DFT results

derived from HSE06 and from r²SCAN's bands fitted to HSE06's (with spin-orbit coupling) run on NaInS2 (space group R-3m), temperature: 300, bands: hse06, carriers: holes, doping: 19 finished: calculated SOC-corrected band gap = 2.80 eV; vs experiment: band gap 2.3 eV
derived from HSE06 and from r²SCAN's bands fitted to HSE06's (with spin-orbit coupling) run on phenacite (Be₂SiO₄), temperature: 300, bands: hse06, carriers: holes, doping: 19 finished: calculated SOC-corrected band gap = 7.89 eV; vs experiment: band gap 8.5 eV (single crystal, 300 K, estimate from VUV reflection and luminescence excitation spectra)